Simulation summary

Task: estimate the PET-OMAD-S (machine-learned potential) result for GeSi3O8 (P2/m).
Answer: volume 8.2 Å³/atom

Task: estimate the DFT (LDA) result for Sn₅SiGe₆ (No. 156) (under biaxial strain of -3% in the (11-20) plane).
Answer: volume 25.0 Å³/atom

Q: What does DFT-PBEsol give for delta-WN (P-6m2) (-1% uniaxial strain along [1-100])?
A: The volume is 10.1 Å³/atom.
In the lab, unstrained WN (P-6m2) shows a volume of 10.23 Å³/atom (diffraction).

Task: estimate the DFT (r2SCAN) result for CuSiO₃ (No. 31) (2 GPa).
Answer: volume 11.6 Å³/atom
When CuSiO3 (R-3) at ambient pressure is measured, the volume is 15.50 Å³/atom (diffraction).

Task: estimate the PET-OMAD-S (machine-learned potential) result for MoN (No. 194) (under biaxial strain of +1% in the (0001) plane).
Answer: volume 9.9 Å³/atom
As measured, unstrained MoN (P63mc) has a volume of 10.01 Å³/atom (diffraction).

Task: estimate the DFT-PBE result for Pb2SSe (R-3m) (+4.5% biaxial strain in the (0001) plane).
Answer: volume 29.7 Å³/atom

Q: What does DFT-PBEsol give for CdMnSeTe (No. 160) (spins antiparallel between neighbouring (10-10) planes)?
A: The volume is 28.5 Å³/atom.

Q: What does DFT (r2SCAN) give for MoZrS₄ (No. 65) (3 GPa)?
A: The volume is 20.4 Å³/atom.

Task: estimate the DFT (LDA) result for Sc₃YIn₂N₆ (No. 12).
Answer: volume 12.0 Å³/atom

Q: What does DFT-PBEsol give for epsilon-Cu₃Sn (No. 59) (-2% [001] uniaxial strain)?
A: The volume is 13.8 Å³/atom.
When unstrained Cu3Sn (Pmmn) is measured, the volume is 14.05 Å³/atom (diffraction).

Q: What does DFT-PBEsol give for B2 YRh (No. 221) (-2.25% [001] uniaxial strain)?
A: The volume is 19.2 Å³/atom.
Experiment gives unstrained YRh (Pm-3m) a volume of 19.77 Å³/atom (diffraction).

Q: What does DFT-PBE give for Pb3Hf2O7 (I4/mmm)?
A: The volume is 15.3 Å³/atom.